Simulation summary

Task: estimate the DFT-PBEsol result for Sr2OI2 [Ibam, #72] ((100) biaxial strain, ε = -1%).
Answer: E_strained − E_unstrained 0.791 meV/atom and average in-plane normal stress (+ tensile, − compressive) -0.417 GPa

Task: estimate the DFT (r2SCAN) result for NiAs-type NbS [P63/mmc, #194] (+2% strain applied along the [1-100] axis).
Answer: mean atomic volume 15.7 Å³ per atom
Experiment gives unstrained NbS (P63/mmc) a volume of 15.42 Å³/atom (diffraction).

Q: What does DFT (r2SCAN) give for intermetallic PtCu2Al [Pmm2, #25]?
A: The mean atomic volume is 13.0 Å³ per atom.

Q: What does DFT-PBEsol give for Cd2BN2Cl [C2/c, #15]?
A: The K0 is 60 GPa.

Q: What does DFT (LDA) give for Li3SbS3Te [R3m, #160]?
A: The K0 is 9 GPa.

Q: What does DFT-PBEsol give for SrGeP2 [I-42d, #122]?
A: The lowest zone-centre optic mode frequency (negative when imaginary) is 71.61 cm⁻¹.

Q: What does DFT (r2SCAN) give for intermetallic Pt5Cd [C2/m, #12]?
A: The mean atomic volume is 15.8 Å³ per atom.

Q: What does r2SCAN+rVV10 give for ordered W0.5Mo0.5S2 [R3m, #160]?
A: The computed minimum direct energy gap is 1.592 eV.
Experiment gives W0.5Mo0.5S2 (alloy, P63/mmc) a smallest direct gap of 1.86 eV (300 K, A exciton transition energy, exciton binding not added).

Q: What does DFT-PBEsol give for Al2BPAs2 [P3m1, #156] (pressure: 9 GPa) (remark: without LO-TO splitting)?
A: The highest optical phonon frequency at Γ is 679 cm⁻¹.

Q: What does DD-r2SCANH+SOC give for rubidium mercury aluminum fluoride (RbHgAlF6) [P312, #149]?
A: The computed band gap is 8.82 eV.

Task: estimate the SCAN+rVV10 result for thallium vanadium fluoride (Tl2VF6) [Fm-3m, #225] (+1.6% uniaxial deformation along [111], cell otherwise fixed).
Answer: spin polarization around the Fermi energy 100 % and maximum spin magnetic moment on a single atom 1.008 Bohr magnetons

Task: estimate the v2-sregTM result for intermetallic Ti3Co2In3 [P-62m, #189].
Answer: electronic density of states near the Fermi level (within about 0.2 eV) 0.530 states/eV per atom